Simulation summary

compound	symmetry	case	method	remark	result	observed
Ag3CuF8	R-3m, no. 166	-	r2SCAN meta-GGA	-	lattice constant a 7.429 Å; lattice constant c 9.521 Å	-
Al5Si	P31m, no. 157	Ge_{Si} defect, 1/12 substitution	r2SCAN meta-GGA	doubtful: the k-mesh, or the interpolation on it, may be too coarse	lattice constant a 4.889 Å; lattice constant c 4.535 Å	-
Zr4PtSi	P4/mcc, no. 124	-	r2SCAN meta-GGA	-	lattice constant a 6.646 Å; lattice constant c 5.412 Å; density 8.169 g/cm³; mean distance to the nearest neighbour 2.788 Å; shortest distance between two atoms 2.706 Å	-
CsMg2Cd2As3	Pmmm, no. 47	-	r2SCAN meta-GGA	-	lattice constant a 4.473 Å; lattice constant b 4.509 Å; lattice constant c 10.91 Å	-
MgCd2STe2	Cm, no. 8	-	HSE06 hybrid DFT	-	lattice constant a 16.41 Å; lattice constant b 4.465 Å; lattice constant c 10.62 Å	-
Cd2Zn5Te7	P1	Al substituting for Zn (site 2 of 5), 1 in 10	r2SCAN meta-GGA	-	lattice constant a 4.445 Å; lattice constant b 7.666 Å; lattice constant c 13.27 Å; mean distance from the doped site to its 4 nearest neighbours 2.689 Å; change in volume per atom 1.369 %	-
MgZrPd	P31m, no. 157	-	r2SCAN meta-GGA	-	lattice constant a 7.395 Å; lattice constant c 3.606 Å	-
CaAgSb	Pnma, no. 62	-	r2SCAN meta-GGA	-	lattice constant a 7.709 Å; lattice constant b 4.589 Å; lattice constant c 8.469 Å; density 5.979 g/cm³; mean distance to the nearest neighbour 2.971 Å; mean distance from Sb to its 9 nearest neighbours 3.083 Å	a = 7.708, b = 4.59, c = 8.393 Å (diffraction, on the paper's own axes)
W2VReS8	Pmm2, no. 25	As_{S} defect (site 4 of 4), 1/16 substitution	r2SCAN+D3(BJ)	-	lattice constant a 3.157 Å; lattice constant b 12.22 Å; lattice constant c 5.474 Å; mean distance from the doped site to its 3 nearest neighbours 2.475 Å; change in volume per atom 0.171 %	-
L12 scandium trialuminide	Pm-3m, no. 221	-	r2SCAN meta-GGA	-	lattice constant a 4.086 Å; density 3.064 g/cm³; mean distance to the nearest neighbour 2.889 Å; mean distance from Sc to its 12 nearest neighbours 2.889 Å	a = 4.103 Å (L12 ordered cubic, 300 K), density = 3.032 g/cm³ (X-ray density)
HfSb2	I4/mcm	-	r2SCAN meta-GGA	-	lattice constant a 6.812 Å; lattice constant c 6.179 Å; density 9.777 g/cm³; mean distance to the nearest neighbour 2.904 Å; shortest distance between two atoms 2.843 Å	-
Zr3Mn8Ga	P3m1, no. 156	-	DFT (PBEsol)	doubtful	lattice constant a 4.798 Å; lattice constant c 7.961 Å	-
Ga4Al4N7P	Pm, no. 6	-	r2SCAN meta-GGA	-	lattice constant a 5.602 Å; lattice constant b 3.235 Å; lattice constant c 10.54 Å	-
Pd2AgTe4	I41/amd, no. 141	Se_{Te} defect, 1/16 substitution	r2SCAN meta-GGA	-	lattice constant a 8.079 Å; lattice constant c 11.43 Å; mean distance from the doped site to its 4 nearest neighbours 2.610 Å; change in volume per atom -1.148 %	-
Fe3Pt5	P2/m, no. 10	Al_{Fe} defect (next to 2 Fe and 10 Pt), 1/12 substitution	DFT (PBEsol)	-	lattice constant a 5.392 Å; lattice constant b 3.822 Å; lattice constant c 5.402 Å; mean distance from the doped site to its 12 nearest neighbours 2.713 Å; change in volume per atom 0.290 %	-
YSc3Zn8	P3m1, no. 156	-	r2SCAN meta-GGA	-	lattice constant a 5.282 Å; lattice constant c 8.502 Å	-
K2TaSnO6	Fm-3m, no. 225	-	r2SCAN meta-GGA	-	lattice constant a 8.078 Å	-
Ta2Nb3CN4	P-6m2, no. 187	Mo_{Nb} defect (site 2 of 2), 1/12 substitution	r2SCAN meta-GGA	-	lattice constant a 2.962 Å; lattice constant c 14.36 Å; mean distance from the doped site to its 6 nearest neighbours 2.208 Å; change in volume per atom -0.383 %	-
HfW3C4	P-1	Nb substituting for W (site 2 of 2), 1 in 12	r2SCAN meta-GGA	-	lattice constant a 3.127 Å; lattice constant b 5.404 Å; lattice constant c 5.479 Å; mean distance from the doped site to its 6 nearest neighbours 2.235 Å; change in volume per atom 0.649 %	-
TiRu2Ni	P4/mmm, no. 123	-	r2SCAN meta-GGA	-	lattice constant a 3.782 Å; lattice constant c 3.669 Å; density 9.770 g/cm³; mean distance to the nearest neighbour 2.634 Å; mean distance from Ti to its 12 nearest neighbours 2.648 Å	-
tetragonal scheelite BiVO4	I41/a	Co substituting for Bi, 1 in 4	r2SCAN meta-GGA	-	lattice constant a 5.034 Å; lattice constant c 11.80 Å; mean distance from the doped site to its 8 nearest neighbours 2.432 Å; change in volume per atom -1.931 %	-
IrRhCoAl3	P4mm, no. 99	Ag_{Ir} defect, 1/4 substitution	r2SCAN meta-GGA	-	lattice constant a 2.952 Å; lattice constant c 8.882 Å; mean distance from the doped site to its 14 nearest neighbours 2.786 Å; change in volume per atom 1.690 %	-
InGa2As3	P31m, no. 157	Te_{As} defect (next to 4 Ga), 1/18 substitution	r2SCAN meta-GGA	-	lattice constant a 7.184 Å; lattice constant c 6.770 Å; mean distance from the doped site to its 4 nearest neighbours 2.746 Å; change in volume per atom 2.634 %	-
A15 V3Ge	Pm-3n	Pb substituting for V, 1 in 24	r2SCAN meta-GGA	-	lattice constant a 4.779 Å; mean distance from the doped site to its 14 nearest neighbours 2.889 Å; change in volume per atom 2.736 %	-